Zr$_2$Al$_3$ (Fdd2) | DFT (LDA) | density of states within about 0.2 eV of the Fermi energy: 0.585 states/eV per atom
FeRh$_4$Si$_2$ (R$\bar{3}$m) | DFT-PBEsol | C13: 172.8 GPa | C33: 336.1 GPa | C44: 97.31 GPa | highest spin moment of any atom: 3.077 Bohr magnetons | Poisson's ratio from the Hill-averaged bulk and shear moduli: 0.323 | polycrystalline longitudinal elastic wave velocity v$_l$: 6.195 km/s
TaFeTe2 (P3m1), sheet, 2 layers | HSE06+D3(BJ) (remark: doubtful: the cells may be in different spin or electronic states, so their differences needn't come from the stated change) | density of states within about 0.2 eV of the Fermi energy: 0.138 states/eV per atom | spin polarisation of the electronic states near the Fermi level: 61.27 % | highest spin moment of any atom: 2.282 Bohr magnetons
VRuNiGa(100) surface (I$\bar{4}$m2), 3.8 Å slab | r2SCAN+rVV10 | density of states within about 0.2 eV of the Fermi energy: 0.667 states/eV per atom
SrRuIr$_2$Ga$_4$ (R$\bar{3}$m), Au$_{Ru}$, 1/4 substitution | DFT-HSE06 (remark: doubtful: it includes the strain energy of another functional's geometry) | substitution energy: 1.1 eV
Y3ScIn2N6 (Pmmm) | DFT (LDA) (remark: doubtful: it includes the strain energy of another functional's geometry) | E$_{form}$: -1.4 eV per atom
Eu2Zn3In (Cm) | PET-OMat-S (machine-learned potential) | polycrystalline transverse sound velocity: 1.673 km/s | Debye temperature Θ$_D$ from the average sound velocity: 192.4 K
TlAlPo2 (I4/mcm), (100) surface, 8.6 Å film | PET-MAD-S 1.6 (machine-learned potential) | γ$_{surf}$: 0.2 J/m²
BaPdO3 (C2/m), (010) surface, 8.4 Å film | DFT-r2SCAN | calculated band-gap energy: 1.1 eV
Pd$_2$In(010) surface (Pnma), 8.4 Å slab | r2SCAN+SOC | vacuum work function: 4.5 eV
Sc$_2$Pd$_2$Ga(100) surface (Immm), 4.3 Å slab | DFT-PBEsol | vacuum work function: 4.2 eV
In2Ga2AlN5 (Cm), C substituting for N (next to 2 Ga and 2 In), 1 in 25 | EV93 | calculated gap between the highest occupied and lowest unoccupied levels: 0.414 eV
GaAl$_4$As$_5$ (I$\bar{4}$m2) | DFT-r2SCAN | harmonic mean of the directional hole effective masses: 0.241 m_0
SrCr$_2$As$_2$ (I4/mmm) | DFT-PBEsol (remark: not the ground state) | density of states within about 0.4 eV of the Fermi energy: 0.880 states/eV per atom | spin polarisation of the electronic states near the Fermi level: 9.63 % | highest spin moment of any atom: 1.851 Bohr magnetons [experiment: ordered moment = 1.9 μB (for Cr, give or take 0.1, at 12 K, by neutron diffraction, on a polycrystal)]
MoRh$_3$Al$_2$ (P4/mmm) | DFT-PBEsol | density of states within about 0.4 eV of the Fermi energy: 0.428 states/eV per atom | polycrystalline shear modulus in the Voigt-Reuss-Hill approximation: 135.1 GPa | polycrystalline Young's modulus (Hill): 341.2 GPa | C11: 437.8 GPa | C12: 115.6 GPa | C13: 174.6 GPa
Ge$_3$C$_2$ (I$\bar{4}$m2), neutral V$_{Ge}$ (site 4 of 4), 50-atom host supercell | HSEsol | density of states within about 0.4 eV of the Fermi energy: 0.000 states/eV per atom
KZnP, (11-20) film, about 10 Å thick (on the ordered crystal's own axes), with Na for the outermost K | DFT-PBEsol | mean NN distance: 2.513 Å | height difference Δz between the highest and lowest atoms: 9.188 Å | distance from a substituted site to the nearest host atom in the film: 2.791 Å
Ba6Au2Al (Fmmm), (100) surface, 8.5 Å film | DFT-PBEsol | vacuum work function: 2.5 eV
LaCuCdAs2 (P3m1), neutral La vacancy, 45-atom cell, from the pure elements | DFT-r2SCAN (remark: doubtful) | energy of formation: 5.5 eV
Pb$_2$CdS$_3$(001) surface (Cmcm), 11.7 Å slab | DFT-PBEsol | calculated smallest direct gap: 1.460 eV
Ca6SSe3Te2 (C2/m) | DFT-HSE06 | calculated band-gap energy: 2.5 eV
Cd$_5$ZnS$_5$Te (P3m1), Ag$_{Cd}$ (site 3 of 5), 1/20 substitution | r2SCAN+D3(BJ) (remark: doubtful: the moment doesn't fit the electron count, so bands are partly filled on this k-mesh) | total spin magnetic moment of the cell: 0.552 Bohr magnetons | highest spin moment of any atom: 0.057 Bohr magnetons
Y2LuScO6 (P21/c), (010) surface, 10.9 Å film | DFT-HSE06 | electron affinity (EA): 1.7 eV
Nb$_2$W$_2$S$_5$Se$_3$ (P1), Cl$_{Se}$ (site 1 of 3), 1/6 substitution | optB88-vdW | density of states within about 0.4 eV of the Fermi energy: 0.413 states/eV per atom